DFT results

At the PET-MAD-S 1.6 (machine-learned potential) level, Y3GaN4 (P-43m) shows a formation energy of -1.32 eV/atom.
According to SevenNet-0 (machine-learned potential), YScLa2O6 (P-3m1) has a formation energy of -3.19 eV/atom.
According to PET-MAD-S 1.6+D3(BJ) (machine-learned potential), InGa2As3 (P3m1) has a formation energy of -0.38 eV/atom.
According to PET-MAD-S 1.6 (machine-learned potential), CaPbF4 (R-3m) has a formation energy of -3.41 eV/atom.
According to LDA, Ga5AlNAs5 (Pm) (remark: doubtful: it includes the strain energy of another functional's geometry) has a formation energy of -0.29 eV/atom.
According to PBE, HfTiO4 (P-421m) has a formation energy of -3.29 eV/atom. In experiments on HfTiO4 (orthorhombic alpha-PbO2 type, disordered, Pbcn), the formation enthalpy is -2034 kJ/mol (powder, 298 K, oxide-melt solution calorimetry with tabulated oxide enthalpies).
At the PBEsol level, ZnHgAsBr (R3m) shows a formation energy of -0.27 eV/atom.
At the PBEsol level, BaIn2SiGe (I4mm) shows a formation energy of -0.28 eV/atom.
According to LDA, BP (P-6m2) has a formation energy of 0.01 eV/atom. In experiments on BP (cubic, F-43m), the formation enthalpy is -27.6 kcal/mol (298 K).
At the r2SCAN level, PbLa2HfO6 (P21/c) (remark: doubtful: it includes the strain energy of another functional's geometry) shows a formation energy of -3.27 eV/atom.
At the PBE level, WVS2Te2 (P3m1) (remark: doubtful: it includes the strain energy of another functional's geometry) shows a formation energy of -0.47 eV/atom.
At the PBEsol level, Be2Pb2As3P (R3m) shows a formation energy of 0.10 eV/atom.
At the LDA level, NiCu2Al (P2/m) shows a formation energy of -0.27 eV/atom.
According to PBE, Sr2CaGa3Sn3H3 (R3) has a formation energy of -0.41 eV/atom.
According to r²SCAN+rVV10, Pb3Ge2Sn (P3m1) (remark: doubtful: it includes the strain energy of another functional's geometry) has a formation energy of 0.21 eV/atom.
At the PET-OMat-S (machine-learned potential) level, Li4AgInSn2 (R-3m) shows a formation energy of -0.32 eV/atom.
At the LDA level, Cu5NiSn2 (Pmm2) shows a formation energy of 0.01 eV/atom.
At the PBEsol level, YScN2 (P3m1) shows a formation energy of -1.94 eV/atom.
According to MACE-MPA-0 (machine-learned potential), NbTi3C4 (R-3m) has a formation energy of -0.81 eV/atom.
According to PET-MAD-S 1.6 (machine-learned potential), Hf2SSe2Te (P3m1) (remark: doubtful: it includes the strain energy of another functional's geometry) has a formation energy of -1.25 eV/atom.
At the PBEsol+D3 level, CaIrO3-type NaMgF3 (started as Cmc21) shows a formation energy of -3.42 eV/atom. In experiments on NaMgF3 (Pnma), the formation enthalpy is -1716 kJ/mol, or -3.557 eV/atom (298 K).
At the PBEsol level, RuNi2Si6 (P-3m1) shows a formation energy of -0.44 eV/atom.
According to LDA, MnCoNi2 (Pmmm) (remark: doubtful: it includes the strain energy of another functional's geometry) has a formation energy of 0.04 eV/atom.
According to revPBE, NaLiBa2Pd2H6 (P-3m1) has a formation energy of -0.37 eV/atom.
According to r2SCAN, CuMnRh2F12 (P-1) (remark: not the ground state; doubtful: it includes the strain energy of another functional's geometry) has a formation energy of -2.02 eV/atom.
At the PBE level, ZrN (P6_3/mmc) (remark: doubtful: it includes the strain energy of another functional's geometry) shows a formation energy of -1.71 eV/atom. In experiments on ZrN (Fm-3m), the formation enthalpy is -87 kcal/mol (298 K).
According to LDA, Ca2ZrSnO6 (I4/m) (remark: doubtful: it includes the strain energy of another functional's geometry) has a formation energy of -3.15 eV/atom.
According to SevenNet-0 (machine-learned potential), ScBi2AlO6 (R3) has a formation energy of -2.26 eV/atom.
According to PET-OMat-S (machine-learned potential), Pt7Si4 (Imm2) has a formation energy of -0.56 eV/atom.
At the PBE level, GeAs2S2Te2 (Imm2) shows a formation energy of 0.04 eV/atom.
According to PET-OMAD-S (machine-learned potential), Zr3CN (R3c) has a formation energy of -1.20 eV/atom.
At the AM05 level, MgZnO2 (R-3m) shows a formation energy of -1.95 eV/atom.